Simulation summary

crystal; space group; case; theory; remark; result; measured
K₂CaMgP₂; P4̄m2; -; PBEsol; -; "Hill-averaged shear modulus G_H 16.92 GPa; E_Hill 42.66 GPa; elastic constant C11 61.52 GPa; elastic constant C12 11.65 GPa; elastic constant C13 18.41 GPa"; -
GaSbSe4; P-42c; -; PET-OMat-S+D3(BJ) (machine-learned potential); -; "Hill-averaged shear modulus G_H 5.30 GPa; E_Hill 14.23 GPa; elastic constant C11 42.44 GPa; elastic constant C12 -0.89 GPa; elastic constant C13 8.42 GPa; elastic constant C33 21.23 GPa"; -
fergusonite LaNbO₄; -; biaxially strained by -2% in the (010) plane; PBEsol; -; "minimum optical phonon frequency ω_min at the Γ point (imaginary modes negative) 111.6 1/cm; average ε_∞ 4.963; isotropically averaged refractive index n(λ → ∞) 2.228"; unstrained LaNbO4 (fergusonite, C2/c): refractive index 2.077 (single crystal, least principal value)
GaBAs₂; R3m; under 7.5 GPa; HSE06; -; theoretical minimum direct energy gap 1.392 eV; -
OsHBr₆; C2/m; under 8 GPa; r²SCAN+D3(BJ); -; "ω_max(Γ) of the simulation cell 1137 1/cm; maximum atom-resolved spin moment 1.429 Bohr magnetons"; -
NaAu₃TiS₄; P4̄3m; -; PBEsol; -; theoretical minimum direct energy gap 0.744 eV; -
Cu₃ZnAl₂; P4/mmm; -; MACE-MPA-0 (machine-learned potential); -; "elastic constant C11 111.9 GPa; elastic constant C12 112.8 GPa; elastic constant C13 113.3 GPa; elastic constant C33 140.8 GPa; elastic constant C44 75.98 GPa"; -
MoBiAs; C2/m; -; LDA; without LO-TO splitting; highest phonon wavenumber at q = 0 (without LO–TO splitting) 277 1/cm; -
BeCdZnS₃; Cm; -; PBEsol; without LO-TO splitting; highest phonon wavenumber at q = 0 (without LO–TO splitting) 541 1/cm; -
IrAgCu₃; Cm; +3.6% (001) biaxial strain, out-of-plane dimension fixed; HSE06; -; "density of states N(E) averaged over approximately E_F ± 0.2 eV 0.424 states/eV per atom; strain-induced change in total energy 39.29 meV atom⁻¹; average of the two in-plane principal stresses (tension taken as positive) 11.44 GPa"; -
MgHf3ZrZn; I4/mmm; -; PET-OMat-S (machine-learned potential); -; ΔH_f -0.07 eV per atom; -
CaCu5-type SrPt₅; -; biaxially strained by +1.2% in the (101̄0) plane; r²SCAN; -; atomic volume 18.9 Å3/atom; unstrained SrPt5 (P6/mmm): volume 18.35 Å³/atom (diffraction)
RhPtZnCd; Pmmm; -; BLYP; -; atomic volume 16.9 Å3/atom; -
Au₂Te₂S; C2/m; -; N12; -; ΔH_f 0.08 eV per atom; -
BaVAsO6; P312; -; r²SCAN+D3(BJ); -; "minimum optical phonon frequency ω_min at the Γ point (imaginary modes negative) -75.88 1/cm; average ε_∞ 4.394; isotropically averaged refractive index n(λ → ∞) 2.096"; -
RhAl₅; P6̄2m; -; HISS; -; atomic volume 14.8 Å3/atom; -